Computed values

r2SCAN+U run on monoclinic Li₂FeF₆ (C2/m, No. 12) finished: energy of formation = -2.6 eV per atom
r2SCAN meta-GGA run on V4Os2BeSi (C2) finished: net moment = 0.0 μB per atom
r2SCAN+U run on BaFeO3 (I4/mcm) finished: volume = 12 Å³ per atom [expt.: BaFeO3 (R3m): volume 13.08 Å³/atom (293 K, diffraction)]
r2SCAN+rVV10 run on orthorhombic K₄PdTeSe₄ (Pmmm, No. 47) finished: energy of formation = -1.0 eV per atom
r2SCAN meta-GGA run on KNbO3 (R-3) finished: energy of formation = -2.7 eV per atom [expt.: KNbO3 (orthorhombic perovskite, Amm2): formation enthalpy -1336 kJ/mol (powder, 298 K, oxide melt solution calorimetry with thermochemical cycle)]
r2SCAN meta-GGA run on Y3Tl2 (P4/mbm) finished: density = 7.75 g/cm³, energy above competing phases = 58 meV/atom, cohesive energy = 3.76 eV/atom, states at Fermi level = 0.76 per eV per atom
PBEsol+DMFT at 600 K run on monoclinic Li₂Ni₃O₆ (C2/m, No. 12), double counting: following, kelvin: 600 finished: magnetic ions' share of the states at the poorer edge of the gap by DMFT, taken as 0 if there is no gap or a wide band sets it = 2 %
r2SCAN+rVV10 run on monoclinic BaP₃ (P2₁/c, No. 14) finished: density = 3.83 g/cm³, energy above competing phases = 12 meV/atom, cohesive energy = 4.05 eV/atom